Calculated properties

Within r2SCAN+rVV10, trigonal AlSiP (P3m1) is found to have a density ρ of 2.34 g cm⁻³, a formation energy ΔEcp relative to the most competing phases of 36 meV per atom and an atomization energy per atom of 4.49 eV atom⁻¹. Within DD-r2SCANH with spin-orbit coupling, delafossite CuAlO2 (R-3m) is found to have a calculated energy gap of 3.95 eV. monoclinic diindium triselenide (Cm) was studied in optB86b-vdW, where its volume equals 26.2 Å³/atom. Experimentally, In2Se3 (R-3m) has a volume of 27.85 Å³/atom (diffraction). Within r2SCAN0, trigonal Hf₂YCsO₆ (P3̄1m) is found to have a magnetic moment of 0.00 μB/atom.